At the bond-order (force field) level, rhombohedral ordered CdSe0.2Te0.8 (R3m, #160) shows a B0 of 39 GPa.
At the Stillinger-Weber (force field) level, Cd2Hg6SeSTe6 (R3m) shows a B0 of 46 GPa.
According to DFT-PBE, normal spinel Mg2SnO4 (Fd-3m, #227) has a B0 of 136 GPa.
According to PET-MAD-S 1.6+D3(BJ) (machine-learned potential), ZnGeBr6 (R3) has a B0 of 19 GPa.
According to SevenNet-0 (machine-learned potential), monoclinic ScGaTa2O8 (Cm, #8) has a B0 of 108 GPa.
At the MACE-MPA-0 (machine-learned potential) level, Hf2ZnHgO6 (R3) shows a B0 of 89 GPa.
At the PET-OMat-S (machine-learned potential) level, half-Heusler HfNiSi shows a B0 of 160 GPa.
According to MACE-MPA-0 (machine-learned potential), triclinic In2AlGa2As5 (P1, #1) has a B0 of 59 GPa.
According to DFT-PBE, cubic AgAu3 (Pm-3m, #221) has a B0 of 114 GPa.
At the PET-OMAD-S (machine-learned potential) level, hexagonal HfZr2Ta3N6 (P-62m, #189) shows a B0 of 271 GPa.
According to DFT-r2SCAN, orthorhombic Al2In2AsSb3 (Amm2, #38) has a B0 of 53 GPa.
According to SevenNet-l3i5 (machine-learned potential), rhombohedral FeCoSi4 (R-3m, #166) has a B0 of 175 GPa.
When CaSnO3 (Pnma) is measured, the bulk modulus is 167.2 GPa (powder, ultrasonic interferometry). At the SevenNet-0 (machine-learned potential) level, cubic CaSnO3 shows a B0 of 151 GPa.
At the MACE-MPA-0 (machine-learned potential) level, monoclinic Mg2CdZn3O6 (C2, #5) shows a B0 of 111 GPa.
According to MACE-MPA-0 (machine-learned potential), trigonal Na2TeO3 (P-3, #147) has a B0 of 31 GPa.
According to DFT-PBE, orthorhombic ordered Mg2.5Zn0.5Al (Amm2, #38) has a B0 of 46 GPa.